DFT results

LDA run on InScY₂N₄ [C2/m, No. 12], -2.4% uniaxial strain along [001] finished: volume = 13 Å³/atom
PBE run on FeCo [R3̄m, No. 166] finished: volume = 11 Å³/atom [experiment: FeCo (Pm-3m): volume = 11.66 Å³/atom (diffraction)]
PET-OMAD-S (machine-learned potential) run on Ti₇HfN₈ [P2/m, No. 10] finished: volume = 10 Å³/atom
PBE run on SnGe7 [R3] finished: volume = 23 Å³/atom
PBE+D3(BJ) run on YScO3 [P3m1] finished: volume = 12 Å³/atom
LDA run on Cd₂BaP₂ [P3̄m1, No. 164], +0.8% biaxial strain in the (0001) plane finished: volume = 24 Å³/atom
CHGNet 0.3.0 (machine-learned potential) run on hafnium titanate [P2₁, No. 4] (remark: doubtful: it relaxed to a cell whose proportions differ from the given one's by over 8%) finished: volume = 11 Å³/atom
PBE run on SmFe6Se8 [R-3] finished: volume = 18 Å³/atom
SevenNet-l3i5 (machine-learned potential) run on Y2Sc2GaN5 [R3m], -2% biaxial strain in the (0001) plane finished: volume = 12 Å³/atom
r²SCAN+rVV10 run on Ni₂Zr₃PdSi₃ [P3m1, No. 156] finished: volume = 17 Å³/atom
PBEsol+D3(BJ) run on Rb3Au3Sb2 [R-3m], -2.25% uniaxial strain along [0001] finished: volume = 29 Å³/atom [experiment: unstrained Rb3Au3Sb2 (R-3m): volume = 32.49 Å³/atom (diffraction)]
PBE run on In2GaAl3N6 [Cm], +1.5% biaxial strain in the (001) plane finished: volume = 13 Å³/atom
PBEsol run on Sn₆O [P3̄1m, No. 162] finished: volume = 23 Å³/atom
rVV10 run on GeBi₃SbTe₇ [P3m1, No. 156] finished: volume = 34 Å³/atom
SevenNet-0 (machine-learned potential) run on Ru₂SrBaO₆ [Imm2, No. 44], -0.5% biaxial strain in the (001) plane finished: volume = 13 Å³/atom
SCAN run on body-centered cubic columbium, at 2 GPa finished: volume = 18 Å³/atom [experiment: Nb (Im-3m) at ambient pressure: volume = 18.07 Å³/atom (diffraction)]
LDA run on AlB₂N₃ [C2/m, No. 12], at 1.5 GPa finished: volume = 9 Å³/atom
MEAM (force field) run on hexagonal close-packed aluminium, -2.4% biaxial strain in the (0001) plane finished: volume = 16 Å³/atom [experiment: unstrained Al (Fm-3m): volume = 16.60 Å³/atom (diffraction)]
PBE run on calcium dihydride [P4₂/mnm, No. 136], at 16 GPa finished: volume = 11 Å³/atom [experiment: CaH2 (Pnma) at ambient pressure: volume = 12.25 Å³/atom (150 K, diffraction)]
rSCAN run on aluminium nitride [P6̄m2, No. 187] finished: volume = 9 Å³/atom [experiment: AlN (P63mc): volume = 10.43 Å³/atom (diffraction)]
r2SCAN run on Al₁₀NbTa [P312, No. 149], +2.25% biaxial strain in the (0001) plane finished: volume = 16 Å³/atom
LDA run on 1T-PtS2 [P-3m1] (remark: doubtful: it relaxed to a cell whose proportions differ from the given one's by over 8%) finished: volume = 17 Å³/atom [experiment: volume = 18.26 Å³/atom (diffraction)]
PET-OMat-S (machine-learned potential) run on HgCd₂Te₃ [Imm2, No. 44] finished: volume = 37 Å³/atom
SevenNet-l3i5 (machine-learned potential) run on Sn₂LaNaO₆ [Fm3̄m, No. 225], at 10 GPa finished: volume = 13 Å³/atom
MACE-MPA-0 (machine-learned potential) run on ZnBeMg₂Te₄ [R3m, No. 160] finished: volume = 30 Å³/atom
Tersoff (force field) run on SiGe [Pm] finished: volume = 21 Å³/atom
LDA run on InCuAsCl [I2₁2₁2₁, No. 24], +2% biaxial strain in the (100) plane finished: volume = 24 Å³/atom
CHGNet 0.3.0 (machine-learned potential) run on InZn [P6̄m2, No. 187] finished: volume = 22 Å³/atom
WC run on Al₂YLaO₆ [R32, No. 155] finished: volume = 11 Å³/atom
LDA run on BiRuLa₂O₆ [Fm3̄m, No. 225] finished: volume = 14 Å³/atom
PET-MAD-S 1.6 (machine-learned potential) run on NbZrHfN₃ [Imm2, No. 44] finished: volume = 12 Å³/atom
PBEsol run on cadmium metaarsenate [P3̄1m, No. 162], +1.5% biaxial strain in the (0001) plane finished: volume = 11 Å³/atom [experiment: unstrained CdAs2O6 (P-31m): volume = 10.91 Å³/atom (293 K, diffraction)]